Calculated properties

V₂CAs₂ (R3̄m), (0001) in-plane biaxial strain of +1.5%
functional: r2SCAN+D3(BJ)
unit-cell edge length a: 3.013 Å
unit-cell edge length c: 28.28 Å
theoretical density: 5.907 g/cm^3
mean nearest-neighbour (NN) spacing: 2.262 Å
smallest first-neighbour distance of arsenic: 2.579 Å
distance from As to its farthest first-shell neighbor: 2.579 Å

Nb₃Si (I4̄)
functional: DFT (r2SCAN)
unit-cell edge length a: 10.29 Å
unit-cell edge length c: 5.149 Å
theoretical density: 7.477 g/cm^3
mean nearest-neighbour (NN) spacing: 2.597 Å
experiment: Nb3Si (Ti3P type, P42/n): density 7.53 g/cm³

Ca₂SnO₄ (calcium orthostannate) (Pbam), (100) in-plane biaxial strain of +2%
functional: hybrid DFT (HSE06)
unit-cell edge length a: 5.682 Å
length of lattice vector b: 9.952 Å
unit-cell edge length c: 3.331 Å
theoretical density: 4.634 g/cm^3
mean nearest-neighbour (NN) spacing: 2.161 Å
smallest first-neighbour distance of tin: 2.034 Å
experiment: Ca2SnO4 (orthorhombic Pb2PtO4-type, Pbam): a = 5.75, b = 9.699, c = 3.266 Å (powder XRD, on the paper's own axes)

Fe5Pt3 (I-4m2), at 1.5 GPa
functional: DFT-PBEsol
unit-cell edge length a: 3.704 Å
unit-cell edge length c: 14.98 Å
theoretical density: 13.97 g/cm^3
mean nearest-neighbour (NN) spacing: 2.586 Å
smallest first-neighbour distance of platinum: 2.576 Å
distance from Pt to its farthest first-shell neighbor: 2.682 Å

CuTa2O6 (P42/mnm), -3% uniaxial strain along [110]
functional: DFT (r2SCAN)
unit-cell edge length a: 4.711 Å
unit-cell edge length c: 9.195 Å
theoretical density: 8.491 g/cm^3
mean nearest-neighbour (NN) spacing: 1.981 Å
smallest first-neighbour distance of copper: 1.988 Å
distance from Cu to its farthest first-shell neighbor: 2.178 Å

C₃H₃BrN₂O₃ (P2₁/m), (001) in-plane biaxial strain of +1%
functional: HSE06+D3
unit-cell edge length a: 6.900 Å
length of lattice vector b: 6.455 Å
unit-cell edge length c: 7.020 Å
theoretical density: 2.165 g/cm^3
mean nearest-neighbour (NN) spacing: 1.270 Å
smallest first-neighbour distance of nitrogen: 1.221 Å

Sc6InGaN8 (C2)
functional: DFT (r2SCAN)
unit-cell edge length a: 10.98 Å
length of lattice vector b: 6.380 Å
unit-cell edge length c: 5.516 Å
theoretical density: 5.155 g/cm^3
mean nearest-neighbour (NN) spacing: 2.217 Å
angle between the a and c axes of the conventional cell: 109.2 degrees

coesite (silica) (C2/c)
functional: hybrid DFT (HSE06)
unit-cell edge length a: 7.193 Å
length of lattice vector b: 12.43 Å
unit-cell edge length c: 7.178 Å
theoretical density: 2.870 g/cm^3
mean nearest-neighbour (NN) spacing: 1.611 Å
angle between the a and c axes of the conventional cell: 119.9 degrees
experiment: a = 7.136, b = 12.369, c = 7.174 Å (coesite (monoclinic), single crystal, single-crystal X-ray diffraction, on the paper's own axes), density 2270 kg/m³, or 2.27 g/cm³ (α tridymite)

TiMoS2Se2 (P3m1), +1.5% uniaxial strain along [11-20]
functional: r2SCAN+D3(BJ)
unit-cell edge length a: 3.314 Å
unit-cell edge length c: 12.47 Å
theoretical density: 5.074 g/cm^3
mean nearest-neighbour (NN) spacing: 2.453 Å
smallest first-neighbour distance of sulfur: 2.401 Å
distance from S to its farthest first-shell neighbor: 2.435 Å

rock-salt TiC (Fm-3m)
functional: DFT (r2SCAN)
unit-cell edge length a: 4.333 Å
theoretical density: 4.889 g/cm^3
mean nearest-neighbour (NN) spacing: 2.166 Å
minimum Ti–neighbor distance d_min: 2.166 Å
experiment: a = 4.328 Å (B1 (NaCl), MC_x), density 4.93 g/cm³ (cubic, 293 K)

Bi₄Se₇S (Cm)
functional: r2SCAN+D3(BJ)
unit-cell edge length a: 16.68 Å
length of lattice vector b: 4.143 Å
unit-cell edge length c: 12.01 Å
theoretical density: 7.174 g/cm^3
mean nearest-neighbour (NN) spacing: 2.585 Å
angle between the a and c axes of the conventional cell: 127.5 degrees

NaNCO (Cmcm), at a pressure of 8 GPa
functional: HSE06+D3
unit-cell edge length a: 3.133 Å
length of lattice vector b: 10.58 Å
unit-cell edge length c: 5.666 Å
theoretical density: 2.299 g/cm^3
mean nearest-neighbour (NN) spacing: 1.471 Å
⟨dNN⟩ (Na site, 2-fold coordination): 2.300 Å